beta-PdCu
functional: SevenNet-0 (machine-learned potential)
V/N: 13.7 Å^3/atom
observed: volume = 13.34 Å³/atom (diffraction)

gray tin (Sn)
functional: r2SCAN meta-GGA
V/N: 35.4 Å^3/atom
observed: volume = 34.19 Å³/atom (diffraction)

zinc-blende CdTe in F-43m, at 3 GPa
functional: r2SCAN meta-GGA
V/N: 33.1 Å^3/atom
observed: CdTe (F-43m) at ambient pressure: volume = 34.01 Å³/atom (diffraction)

WAlN2 in P3m1, trigonal
functional: r2SCAN meta-GGA
V/N: 11.1 Å^3/atom

Mg2NiAgSb2 in P-4m2, tetragonal
functional: PET-OMAD-S (machine-learned potential)
V/N: 20.2 Å^3/atom

SiSn in P-6m2, hexagonal, -2.4% equibiaxial strain in (0001)
functional: PET-OMat-S+D3(BJ) (machine-learned potential)
V/N: 26.0 Å^3/atom

CaZn2Sb2 in P-3m1, trigonal
functional: GGA-PBEsol
V/N: 24.7 Å^3/atom
observed: volume = 25.50 Å³/atom (diffraction)

Pd2BC2 in I4/mmm, tetragonal
functional: vdW-DF-C09
V/N: 10.3 Å^3/atom

LiF, -2% equibiaxial strain in (111)
functional: GGA-PBEsol
V/N: 7.8 Å^3/atom
observed: unstrained LiF (Fm-3m): volume = 8.17 Å³/atom (diffraction)

NiAs-type IrSn in P63/mmc, hexagonal
functional: PET-OMat-S (machine-learned potential)
V/N: 19.9 Å^3/atom
observed: volume = 19.05 Å³/atom (diffraction)

CsCl-type RuSi
functional: GGA-PBEsol
V/N: 12.3 Å^3/atom

B1 NbC, under an applied pressure of 10 GPa
functional: GGA-PBE
V/N: 11.1 Å^3/atom
observed: NbC (Fm-3m) at ambient pressure: volume = 11.16 Å³/atom (diffraction)

zinc-blende SiGe in F-43m, cubic, +0.5% equibiaxial strain in (001)
functional: PET-OMat-S (machine-learned potential)
V/N: 22.1 Å^3/atom

wurtzite BP, -3.6% equibiaxial strain in (11-20)
functional: SevenNet-0 (machine-learned potential)
V/N: 11.3 Å^3/atom
observed: unstrained BP (F-43m): volume = 11.77 Å³/atom (diffraction)

Li2CaGeO4 in I-42m, tetragonal, +3% equibiaxial strain in (001)
functional: GGA-PBE
V/N: 11.6 Å^3/atom
observed: unstrained Li2CaGeO4 (I-42m): volume = 10.89 Å³/atom (diffraction)

alpha-Li3Sb
functional: PET-MAD-S 1.6 (machine-learned potential)
V/N: 19.6 Å^3/atom
observed: volume = 19.88 Å³/atom (diffraction)